According to revPBE, SnPbAl4O8 [Pm, monoclinic] (remark: doubtful: it includes the strain energy of another functional's geometry) has an energy of formation of -2.37 eV/atom.
At the rev-vdW-DF2 level, ordered TaTeSe0.5S0.5 [P3m1, trigonal] shows an energy of formation of -0.62 eV/atom.
At the DFT (LDA) level, LaY [P-6m2, hexagonal] shows an energy of formation of 0.04 eV/atom.
At the MACE-MPA-0 (machine-learned potential) level, Ni3AgZn4 [Cmmm, orthorhombic] shows an energy of formation of -0.18 eV/atom.
Experimentally, TiSi (Pnma) has a formation enthalpy of -159 kJ/mol. According to PET-OMAD-S (machine-learned potential), TiSi [Cmmm] has an energy of formation of -0.62 eV/atom.
At the SevenNet-0 (machine-learned potential) level, ordered BiIn0.5Ga0.5O3 [R3, rhombohedral] shows an energy of formation of -1.40 eV/atom.
According to SevenNet-l3i5 (machine-learned potential), Ni8As6BiSb [Fmm2] has an energy of formation of -0.24 eV/atom.
According to DFT-r2SCAN, NaLi2TlTe3 [P4/mmm] has an energy of formation of -0.62 eV/atom.
According to PET-OMAD-S (machine-learned potential), a 2D slab of ordered Sn0.5Ge0.5Sb2Te2Se2 has an energy of formation of -0.18 eV/atom.
According to DFT (LDA), Al6As5P [P31m] (remark: doubtful: it includes the strain energy of another functional's geometry) has an energy of formation of -0.48 eV/atom.
Experiment gives HoBi (Fm-3m) a formation enthalpy of -220.6 kJ/mol (powder, 298 K, Knudsen effusion mass spectrometry). According to PET-OMat-S (machine-learned potential), HoBi (holmium bismuthide) [Fm-3m, cubic] has an energy of formation of -0.81 eV/atom.
At the DFT-PBE level, ordered Al1.5Ga0.5O3 [Cm, monoclinic] (remark: doubtful: it includes the strain energy of another functional's geometry) shows an energy of formation of -2.63 eV/atom.
At the PBE+D3(BJ) level, a 2D slab of SnPtS4 [C2/m, monoclinic] (1 layer thick) shows an energy of formation of -0.42 eV/atom.
According to DFT-PBEsol, ordered CdS0.5Se0.5 [Pmn21, orthorhombic] has an energy of formation of -0.60 eV/atom.
According to SevenNet-l3i5 (machine-learned potential), PdNi3 [P21/m] has an energy of formation of 0.02 eV/atom.
At the DFT-PBEsol level, TaW [Cmmm, orthorhombic] shows an energy of formation of -0.06 eV/atom.